DFT results

Within r2SCAN+rVV10, ScFeLiSe3 in P6_322 is found to have a V/N of 19.3 Å³ per atom.

CoTaO4 in Cmm2 was studied in r2SCAN+U, where its V/N equals 10.3 Å³ per atom.

Mg2BaBr6 in P-31m was studied in r2SCAN+rVV10, where its V/N equals 31.7 Å³ per atom.

Mn3Ru in Fm-3m was studied in DFT (r2SCAN), where its V/N equals 14.0 Å³ per atom.

KB2H7 in Pca2_1 was studied in DFT (r2SCAN), where its V/N equals 10.6 Å³ per atom.

ReRbO4 in I4_1/amd was studied in DFT (r2SCAN), where its V/N equals 21.5 Å³ per atom.

Within DFT (r2SCAN), Al2BO3F3 in P321 is found to have a V/N of 8.7 Å³ per atom.

In the lab, FeCl3 (R-3) shows a volume of 23.12 Å³/atom (diffraction). Within r2SCAN+U, FeCl3 in Fddd is found to have a V/N of 24.1 Å³ per atom.